Calculated properties

DFT (PBEsol) gives CaO2 [C2/c] a B_0 of 98 GPa.

MS1 gives ordered CdSn0.5Ge0.5As2 [I-42m] a ΔE_f of -0.1 eV per atom.

HSE06 hybrid DFT gives Sr2YAgSe4 [P2/m] (at 8 GPa) a calculated lowest direct bandgap of 1.912 eV.

DFT (PBEsol) gives YNaSeTe [I212121] a crystallographic density D_x of 4.218 g/cm³, an average nearest-neighbor distance of 2.798 angstrom, a length of lattice vector a of 7.518 angstrom, a cell parameter along the b axis of 7.545 angstrom, a length of lattice vector c of 8.842 angstrom and a ⟨d⟩ from the Y site to its 4 NNs of 2.826 angstrom.

HSE06 hybrid DFT gives Sr6Ca2N4Se [R3m] (+1.6% biaxial strain in the (0001) plane, other dimensions held) a lowest Γ-point phonon frequency excluding acoustic modes (imaginary reported as negative) of 62.91 cm⁻¹.

DD-r2SCANH gives ordered Rb0.5K0.5Sr0.75Ca0.25Bi [Fmm2] a calculated bandgap energy of 1.8 eV.

HSE06 hybrid DFT gives GaHg2AgSe4 [I-42m] a conduction-band effective mass of 0.05 m_e.

r2SCAN+rVV10 predicts that monocalcium aluminate [P21/m] has a V/N of 10 Å³/atom. In experiments on CaAl2O4 (P21/c), the volume is 12.76 Å³/atom (diffraction).